Simulation summary

We ran r²SCAN+SOC on CrRh4 (I4/m) and found that its net magnetic moment is 0.3 μB per atom.
When Pd5SnP (P4/mmm, No. 123) is calculated with r2SCAN meta-GGA, the volume is 16 Å³ per atom.
When SrCaOTe (P6_3mc, No. 186) is calculated with HSE06 hybrid DFT, the theoretical band gap is 2.3 eV.
When unstrained NiSi (Pnma) is measured, the band gap is 0 eV (metallic, no gap). We ran SOGGA on MnP-type NiSi (Pnma) (+2.25% uniaxial strain along [010], other dimensions held) and found that its theoretical band gap is 0.0 eV.
Measurements on SrCuSeF (P4/nmm) find an optical gap of 2.8 eV (at an unstated temperature, by optical transmission, on a film). When SrCuSeF (P4/nmm) (+2% uniaxial strain along [110]) is calculated with HSE06 hybrid DFT, the theoretical smallest direct gap is 2.389 eV, the energy relative to the unstrained cell is 1.392 meV/atom and the uniaxial stress, positive in tension is 1.197 GPa.
In the lab, TiO2 (Pnma) shows a = 9.459, b = 2.958, c = 4.902 Å (diffraction, on the paper's own axes). In the lab, TiO2 (TiO2-R (ramsdellite), Pnma) at ambient pressure shows a density of 3.87 g/cm³. When ramsdellite TiO2 (Pnma) (at 10 GPa) is calculated with HSE06 hybrid DFT, the lattice constant a is 9.064 Å, the lattice constant b is 2.917 Å, the lattice constant c is 4.678 Å, the density is 4.290 g/cm³, the mean distance to the nearest neighbour is 1.852 Å and the shortest distance from Ti to its first shell of neighbours is 1.837 Å.
When Ag2HgSnTeSe3 (Cm, No. 8) is calculated with r2SCAN meta-GGA, the mean distance from the Ag site to its 4 nearest neighbours is 2.677 Å.
We ran SG4 on Pt6CuSb (Fm-3m, No. 225) and found that its volume is 15 Å³ per atom.
We ran r2SCAN meta-GGA on PdAu2Zn2 (R-3m, No. 166) (external pressure of 1.5 GPa) and found that its lattice constant a is 4.299 Å, its lattice constant c is 14.33 Å, its density is 13.71 g/cm³, its mean distance to the nearest neighbour is 2.618 Å, its shortest distance from Au to its first shell of neighbours is 2.610 Å and its longest distance from Au to its first shell of neighbours is 3.266 Å.
We ran optB86b-vdW on Cd3Pt4Al (I4/mmm, No. 139) and found that its theoretical band gap is 0.0 eV.
When WTi3C4 (Pmm2, No. 25) is calculated with r2SCAN meta-GGA, the volume is 11 Å³ per atom.
When TlCdRhCl6 (P312, No. 149) ((10-10) in-plane biaxial strain of +0.5%) is calculated with GW (G₀W₀@PBEsol), the theoretical smallest direct gap is 3.358 eV.